Calculated properties

formula; space group; lab value; method; result
monoclinic samarium(III) oxide; -; volume = 14.97 Å³/atom (diffraction); rev-vdW-DF2; atomic volume 15 Å³ per atom
avicennite (thallium sesquioxide); -; a = 10.543 Å (diffraction); DFT (PBE); unit cell dimension a 10.769 Å
antiperovskite MgNi3C; -; -; MS2; ΔH_f 0.0 eV/atom
D022 titanium trialuminide; I4/mmm, no. 139; a = 3.848 Å (tetragonal); HSEsol; "unit cell dimension a 3.795 Å; length of lattice vector c 8.551 Å"
titanite-type CaSi2O5; -; -; r²SCAN+rVV10; "elastic modulus C33 388 GPa; elastic modulus C44 23.3 GPa; elastic modulus C66 96.5 GPa"
AlB2-type hafnium diboride; -; "bulk modulus = 210 GPa (298 K, derived from measured Young's and shear moduli; common value for TiB2, ZrB2 and HfB2)"; SCAN; B_0 265 GPa
K2Mn(SO4)2·2H2O; P-1, no. 2; K2Mn(SO4)2(H2O)2 (phase not stated): formation enthalpy = -743.7 kcal/mol (298 K); rVV10; ΔH_f -1.5 eV/atom
CaTiSiO5; C2/c; -; r²SCAN+D4; "isotropic shear modulus 75.2 GPa; polycrystalline Young's modulus E 191 GPa; ν_iso 0.270; elastic modulus C11 215 GPa; elastic modulus C12 81.5 GPa; elastic modulus C13 66.5 GPa"
natrotantite (Na2Ta4O11); -; a = 6.198, c = 36.56 Å (293 K, diffraction); revPBE+D3; "unit cell dimension a 6.229 Å; length of lattice vector c 36.747 Å"
dicesium carbonate; P21/c, no. 14; -; rev-vdW-DF2; computed band gap 3.4 eV
TlTaS3; Pnma; volume = 22.97 Å³/atom (diffraction); DFT (r2SCAN); atomic volume 24 Å³ per atom
CaWO4; I41/a; volume = 13.03 Å³/atom (diffraction); RPBE; atomic volume 14 Å³ per atom